Computed values

hybrid DFT (HSE06) run on rhombohedral WPt5 in R32 finished: DOS near E_F (about ±0.2 eV) = 0.602 states/eV per atom
DFT (LDA) run on rhombohedral CdSn2As2 in R-3m, magnesium-for-cadmium substitution (Mg_{Cd}), dopant: Mg, 25% finished: DOS near E_F (about ±0.4 eV) = 0.292 states/eV per atom
optB88-vdW run on orthorhombic LuScCu2O2SeS in Imm2 (remark: doubtful: it includes the strain energy of another functional's geometry) finished: energy relative to the composition-weighted average of LuScCu2O2Se2 and LuScCu2O2S2 in their P4mm forms = 5.527 meV/atom
DFT (r2SCAN) run on BaSrMn2F12 in R-3m finished: magnetic moment = 0.38 μ_B/atom
WC run on tetragonal La6YAl in P4/mmm, neutral lanthanum monovacancy (V_{La}) (next to 8 La and 4 Y), 32-atom cell, μ_i = μ_i(pure element) (remark: doubtful: it includes the strain energy of another functional's geometry) finished: E_f = 2.07 eV
hybrid DFT (HSE06) run on CuInSnTeSe3 in P1 finished: atomic volume = 28.6 Å^3/atom
vdW-DF2 run on tetragonal La4YSe5 in I4/mmm, (110) facet, slab thickness = 11.9 Å finished: DOS near E_F (about ±0.2 eV) = 0.743 states/eV per atom
HSE12 run on hcp Sn in P63/mmc, (0001) surface, 21.3 Å film (remark: doubtful: it includes the strain energy of another functional's geometry) finished: surface formation energy = 0.41 J m⁻²; vs experiment: Sn (I41/amd): mean surface energy = 0.685 J/m² (at the melting point)
r²SCAN+D3(BJ)-ATM run on zinc aluminate spinel finished: calculated width of the largest electronic gap close to E_F = 4.816 eV, calculated energy gap between occupied and unoccupied states = 4.816 eV
DFT (LDA) run on AgZnAlSe3 in P1 finished: calculated bandgap energy = 0.48 eV
hybrid DFT (HSE06) run on trigonal V2W7 in P-3m1, (10-10) facet, slab thickness = 11.4 Å finished: calculated bandgap energy = 0.00 eV
DFT (r2SCAN) run on monoclinic Sn2Ge3SSe4 in Cm, aluminum-for-tin substitution (Al_{Sn}) (next to 6 Se), 1-in-6 replacement (remark: doubtful: it includes the strain energy of another functional's geometry) finished: ΔE_sub = 0.16 eV
optPBE-vdW run on M-gadolinium niobate, vanadium-for-niobium substitution, 1-in-4 replacement finished: total magnetization of the cell = 28 μB, largest local magnetic moment (spin contribution) = 6.772 μB
PET-OMat-S (machine-learned potential) run on Mg3BN3 in P4/mmm, neutral Mg vacancy (4-fold site), 56-atom cell, from the pure elements finished: E_f = 4.11 eV
DFT (r2SCAN) run on orthorhombic LiMnPO4 (LMP) in Cmcm, neutral phosphorus monovacancy (V_{P}), 28-atom cell, μ_i = μ_i(pure element) (remark: not the ground state; doubtful) finished: E_f = 8.70 eV
hybrid DFT (HSE06) run on NiIn5 in I4/mcm, Ge substituting for In (10-fold site), 1 in 20 (remark: doubtful: it includes the strain energy of another functional's geometry) finished: ΔE_sub = 0.41 eV
hybrid DFT (HSE06) run on tetragonal Ag12AlSn3 in P4/mmm (remark: doubtful) finished: DOS near E_F (about ±0.4 eV) = 0.238 states/eV per atom
DFT-PBEsol run on orthorhombic ScNiAl2 in Cmcm, (001) facet, slab thickness = 10.0 Å finished: DOS near E_F (about ±0.2 eV) = 0.655 states/eV per atom
DFT-PBEsol run on orthorhombic B5PAs2Sb2 in Imm2, (010) facet, slab thickness = 3.5 Å finished: surface formation energy = 1.04 J m⁻²
r²SCAN+SOC run on Au3Sn2Bi2 in C2/m finished: DOS near E_F (about ±0.2 eV) = 0.321 states/eV per atom
DFT (r2SCAN) run on tetragonal Ba2CuWO6 in I4/mmm finished: largest local magnetic moment (spin contribution) = 0.711 μB
DFT (r2SCAN) run on tetragonal Mg2Pd9Au in P4/mmm, nickel-for-gold substitution (Ni_{Au}), 1-in-4 replacement (remark: doubtful) finished: total magnetization of the cell = 3.188 μB
SevenNet-0 (machine-learned potential) run on hexagonal ZrPtGe in P6_3mc finished: atomic volume = 18.1 Å^3/atom; vs experiment: ZrPtGe (Pnma): volume = 16.91 Å³/atom (295 K, diffraction)
vdW-DF2 run on cubic Ti4FeRu3Al8 in P-43m finished: energy relative to the composition-weighted average of TiRuAl2 and TiFeAl2 in their F-43m forms = 1.771 meV/atom